First-principles data

Within r²SCAN, WHf3O8 [C2/m] is found to have a ρ_calc of 9.636 g/cc, a ⟨d_NN⟩ of 2.041 angstrom, an a-axis lattice constant of 9.640 angstrom, a lattice parameter b of 6.337 angstrom, a c-axis lattice parameter of 4.780 angstrom and a conventional unit cell angle β of 90.73 °.
elemental antimony [#65] was studied in GGA-PBEsol, where its ρ_calc equals 7.040 g/cc, its ⟨d_NN⟩ equals 3.042 angstrom, its a-axis lattice constant equals 4.325 angstrom, its lattice parameter b equals 4.367 angstrom, its c-axis lattice parameter equals 3.042 angstrom and its d_min(Sb–any atom) equals 3.042 angstrom. When Sb (rhombic) is measured, the density is 6.62 g/cm³.
YNi4Al8 [#139] was studied in GGA-PBE, where its ρ_calc equals 4.751 g/cc, its ⟨d_NN⟩ equals 2.581 angstrom, its a-axis lattice constant equals 8.598 angstrom, its c-axis lattice parameter equals 5.101 angstrom and its mean Ni-site bond distance (CN = 10) equals 2.565 angstrom.
HgBi2TiO6 [#99] was studied in PBE+D3(BJ), where its ρ_calc equals 8.294 g/cc, its ⟨d_NN⟩ equals 2.006 angstrom, its a-axis lattice constant equals 5.343 angstrom, its c-axis lattice parameter equals 5.347 angstrom and its mean Hg-site bond distance (CN = 5) equals 2.319 angstrom.
Within r²SCAN, PbSrHfSnO6 [#47] is found to have a ρ_calc of 8.313 g/cc, a ⟨d_NN⟩ of 2.210 angstrom, an a-axis lattice constant of 4.115 angstrom, a lattice parameter b of 5.775 angstrom, a c-axis lattice parameter of 5.784 angstrom and a mean Pb-site bond distance (CN = 12) of 2.909 angstrom.
NbRe3S4Se4 [#156] was studied in PBE+D3(BJ), where its ρ_calc equals 8.357 g/cc, its ⟨d_NN⟩ equals 2.460 angstrom, its a-axis lattice constant equals 3.226 angstrom, its c-axis lattice parameter equals 24.15 angstrom and its mean Re-site bond distance (CN = 6) equals 2.485 angstrom.
Within GGA-PBEsol, MnPb [P213] is found to have a ρ_calc of 11.18 g/cc, a ⟨d_NN⟩ of 2.808 angstrom, an a-axis lattice constant of 5.380 angstrom and a mean Pb-site bond distance (CN = 13) of 3.092 angstrom.
hafnium(IV) silicate [#216] (biaxial ε_∥ = -1%, (001) plane) was studied in GGA-PBE, where its ρ_calc equals 3.223 g/cc, its ⟨d_NN⟩ equals 1.681 angstrom, its shortest Hf–neighbor distance in the first coordination shell equals 1.934 angstrom, its distance from hafnium to the furthest atom in its first coordination sphere equals 1.934 angstrom and its lattice strain Δd/d_0 of the (001) planes equals 1.528 %. In experiments on unstrained HfSiO4 (tetragonal, I41/amd), the density is 7 g/cm³ (298 K).
Within GGA-PBE, GdYV2O8 [#119] is found to have a ρ_calc of 4.763 g/cc, a ⟨d_NN⟩ of 1.824 angstrom, an a-axis lattice constant of 7.235 angstrom, a c-axis lattice parameter of 6.341 angstrom and a mean Y-site bond distance (CN = 8) of 2.393 angstrom.
Within GGA-PBE, ZrWSi [#156] is found to have a ρ_calc of 9.173 g/cc, a ⟨d_NN⟩ of 2.559 angstrom, an a-axis lattice constant of 3.366 angstrom, a c-axis lattice parameter of 5.594 angstrom and a mean Si-site bond distance (CN = 6) of 2.597 angstrom.
Within PBE+D3(BJ), Sn2S3Se [#8] is found to have a ρ_calc of 4.918 g/cc and a ⟨d_NN⟩ of 2.603 angstrom.
Within GGA-PBE, GaAl2Sb3 [#9] is found to have a ρ_calc of 4.486 g/cc, a ⟨d_NN⟩ of 2.694 angstrom, an a-axis lattice constant of 7.625 angstrom, a lattice parameter b of 13.21 angstrom, a c-axis lattice parameter of 7.625 angstrom and a conventional unit cell angle β of 109.5 °.
Within r²SCAN, Y2ScInN4 [Cmme] is found to have a ρ_calc of 6.087 g/cc, a ⟨d_NN⟩ of 2.343 angstrom, an a-axis lattice constant of 6.720 angstrom, a lattice parameter b of 9.491 angstrom and a c-axis lattice parameter of 6.734 angstrom.
Within GGA-PBE, SrCaSi [Pnma] is found to have a ρ_calc of 2.837 g/cc, a ⟨d_NN⟩ of 3.118 angstrom, an a-axis lattice constant of 8.095 angstrom, a lattice parameter b of 4.936 angstrom, a c-axis lattice parameter of 9.128 angstrom and a mean Si-site bond distance (CN = 9) of 3.292 angstrom. In the lab, it shows a = 8.108, b = 4.944, c = 9.17 Å (diffraction, on the paper's own axes).
Within GGA-PBEsol, ScGaO3 [#155] (ordered R32 structure with 12% unlike-atom pairs) is found to have a ρ_calc of 5.070 g/cc, a ⟨d_NN⟩ of 1.979 angstrom, an a-axis lattice constant of 5.170 angstrom and a c-axis lattice parameter of 27.62 angstrom.
GaAl4P5 [#44] was studied in LDA, where its ρ_calc equals 2.752 g/cc, its ⟨d_NN⟩ equals 2.351 angstrom, its a-axis lattice constant equals 3.845 angstrom, its lattice parameter b equals 19.21 angstrom, its c-axis lattice parameter equals 5.431 angstrom and its mean P-site bond distance (CN = 4) equals 2.353 angstrom.
In7P3Sb4 [R3m] was studied in GGA-PBEsol, where its ρ_calc equals 5.380 g/cc, its ⟨d_NN⟩ equals 2.655 angstrom, its a-axis lattice constant equals 4.414 angstrom, its c-axis lattice parameter equals 75.94 angstrom and its mean In-site bond distance (CN = 4) equals 2.710 angstrom.
TaNb4C5 [#38] was studied in r²SCAN, where its ρ_calc equals 8.781 g/cc, its ⟨d_NN⟩ equals 2.269 angstrom, its a-axis lattice constant equals 2.865 angstrom, its lattice parameter b equals 3.056 angstrom, its c-axis lattice parameter equals 26.46 angstrom and its mean C-site bond distance (CN = 6) equals 2.273 angstrom.
Y5Bi3 [#193] was studied in GGA-PBEsol, where its ρ_calc equals 7.963 g/cc, its ⟨d_NN⟩ equals 3.101 angstrom, its a-axis lattice constant equals 9.047 angstrom, its c-axis lattice parameter equals 6.304 angstrom and its mean Bi-site bond distance (CN = 11) equals 3.328 angstrom.
Na2CoFeO4 [#164] was studied in GGA-PBE, where its ρ_calc equals 4.521 g/cc, its ⟨d_NN⟩ equals 2.101 angstrom, its a-axis lattice constant equals 2.982 angstrom, its c-axis lattice parameter equals 10.72 angstrom and its mean Fe-site bond distance (CN = 6) equals 2.064 angstrom.
LaCuPS [#129] was studied in GGA-PBEsol, where its ρ_calc equals 6.001 g/cc, its ⟨d_NN⟩ equals 2.625 angstrom, its a-axis lattice constant equals 3.933 angstrom, its c-axis lattice parameter equals 9.496 angstrom and its mean Cu-site bond distance (CN = 4) equals 2.393 angstrom.
Within GGA-PBE, ferroelectric lithium metaniobate (space group Cc before optimization) is found to have a ρ_calc of 4.515 g/cc, a ⟨d_NN⟩ of 1.924 angstrom, an a-axis lattice constant of 5.186 angstrom, a c-axis lattice parameter of 14.01 angstrom and a d_min(Nb–any atom) of 1.885 angstrom. Measurements on it find a density of 4.63 g/cm³ (single crystal) and a = 5.15, c = 13.86 Å (hexagonal, single crystal).
BaH2GeO4 [#122] was studied in r²SCAN, where its ρ_calc equals 4.513 g/cc, its ⟨d_NN⟩ equals 1.473 angstrom, its a-axis lattice constant equals 7.588 angstrom, its c-axis lattice parameter equals 7.055 angstrom and its mean Ba-site bond distance (CN = 8) equals 2.800 angstrom.
gallium(III) antimonide (biaxial ε_∥ = +2.4%, (110) plane) was studied in LDA, where its ρ_calc equals 5.527 g/cc, its ⟨d_NN⟩ equals 2.641 angstrom, its shortest Sb–neighbor distance in the first coordination shell equals 2.641 angstrom, its distance from antimony to the furthest atom in its first coordination sphere equals 2.668 angstrom and its lattice strain Δd/d_0 of the (110) planes equals -1.214 %. Experiment gives unstrained GaSb (F-43m) a density of 5.619 g/cm³ (single crystal, 293 K).
NaAuRe2O8 [I-4] was studied in GGA-PBEsol, where its ρ_calc equals 7.281 g/cc, its ⟨d_NN⟩ equals 1.860 angstrom, its a-axis lattice constant equals 5.398 angstrom, its c-axis lattice parameter equals 11.28 angstrom and its mean Na-site bond distance (CN = 4) equals 2.452 angstrom.
Within LDA, YFe6Ga6 [#71] is found to have a ρ_calc of 8.228 g/cc, a ⟨d_NN⟩ of 2.489 angstrom, an a-axis lattice constant of 4.904 angstrom, a lattice parameter b of 8.217 angstrom, a c-axis lattice parameter of 8.437 angstrom and a mean Y-site bond distance (CN = 20) of 3.054 angstrom.
MgZn2O3 [#186] was studied in GGA-PBEsol, where its ρ_calc equals 4.738 g/cc, its ⟨d_NN⟩ equals 1.973 angstrom, its a-axis lattice constant equals 3.256 angstrom, its c-axis lattice parameter equals 15.50 angstrom and its d_min(Zn–any atom) equals 1.976 angstrom.
Within GGA-PBEsol, Ba2HfZrO6 [Fm-3m] (+1% biaxial strain in the (001) plane) is found to have a ρ_calc of 7.210 g/cc, a ⟨d_NN⟩ of 2.259 angstrom, a shortest Zr–neighbor distance in the first coordination shell of 2.085 angstrom, a distance from zirconium to the furthest atom in its first coordination sphere of 2.119 angstrom and a lattice strain Δd/d_0 of the (001) planes of -0.490 %.
Within GGA-PBE, Ni2AuSn [P4/mmm] is found to have a ρ_calc of 12.02 g/cc and a ⟨d_NN⟩ of 2.707 angstrom.
Ba2SI2 [#72] was studied in GGA-PBE, where its ρ_calc equals 4.054 g/cc, its ⟨d_NN⟩ equals 3.205 angstrom, its a-axis lattice constant equals 8.693 angstrom, its lattice parameter b equals 13.48 angstrom, its c-axis lattice parameter equals 7.836 angstrom and its mean S-site bond distance (CN = 4) equals 2.986 angstrom.
Within GGA-PBEsol, Pt2PbSi [#26] is found to have a ρ_calc of 13.39 g/cc, a ⟨d_NN⟩ of 2.482 angstrom, an a-axis lattice constant of 3.812 angstrom, a lattice parameter b of 7.788 angstrom, a c-axis lattice parameter of 5.223 angstrom and a mean Pb-site bond distance (CN = 8) of 3.028 angstrom.
Within GGA-PBEsol, CaZn2CdO4 [#6] is found to have a ρ_calc of 5.292 g/cc, a ⟨d_NN⟩ of 2.035 angstrom, an a-axis lattice constant of 4.910 angstrom, a lattice parameter b of 3.521 angstrom, a c-axis lattice parameter of 6.302 angstrom and a conventional unit cell angle β of 90.03 °.